DFT results

rock-salt GaN in Fm-3m by DFT-r2SCAN -> E − EWZ 467.1 meV/atom
trigonal La5YO9 in #156 by evGW0@r2SCAN -> calculated Eg (direct) 5.765 eV
tetragonal Cu2CdGeSe4 in #82, with the lattice vectors of Cu2ZnGeSe4 by DFT-PBEsol (remark: without LO-TO splitting) -> highest optical phonon frequency at Γ 267 cm⁻¹; vs lab value: unstrained Cu2CdGeSe4 (Pmn21): highest zone-centre phonon 277 cm⁻¹ (powder, 295 K, micro-Raman)
Sr2AlGa3S4Se4 in Pm by DFT-HSE06 -> calculated band gap 3.52 eV
tetragonal ordered Ge0.25Si0.75O2 in #81 by DFT-r2SCAN -> calculated band gap 5.99 eV
LaInSe3 in Pnma, on the lattice of LaLuSe3 by DFT-r2SCAN (remark: without LO-TO splitting) -> highest optical phonon frequency at Γ 190 cm⁻¹
TiAgB in Cmcm by DFT-PBEsol -> volume per atom 12.3 Å3/atom
orthorhombic NbSi2 in #63 by DFT-HSE06 -> formation energy per atom -0.46 eV per atom; vs lab value: NbSi2 (P6222): formation enthalpy -138 kJ/mol, or -0.477 eV/atom (298 K)